Benchmark for Pb3P2S8 (P213)

### Direct gap
| source | value | notes |
|---|---|---|
| r2SCAN+rVV10 | 2.49 eV | calculated |
| hybrid DFT (HSE06) | 3.03 eV | calculated |
| expt. | 2.6 eV | smallest direct gap, cubic |

### Band gap
| source | value | notes |
|---|---|---|
| hybrid DFT (HSE06) | 3.00 eV | calculated |
| r2SCAN+rVV10 | 2.47 eV | calculated |
| expt. | 2.4 eV | cubic acentric Pb3P2S8, powder, 300 K, UV-Vis diffuse reflectance |

### Density
| source | value | notes |
|---|---|---|
| r2SCAN+rVV10 | 4.78 g/cm³ | calculated |
| expt. | 4.79 g/cm³ | cubic |
| expt. | 4.788 g/cm³ | cubic, X-ray density |
| expt. | 4.78 g/cm³ | cubic |